Simulation summary

[PBEsol] cubic Cu2FeAl (space group Fm-3m) (remark: not the ground state): volume = 12.1 Å³ per atom
[PBEsol] trigonal Ba2ZnO3 (space group P-3m1): volume = 16.4 Å³ per atom [lab value: Ba2ZnO3 (C2/c): volume = 17.36 Å³/atom (diffraction)]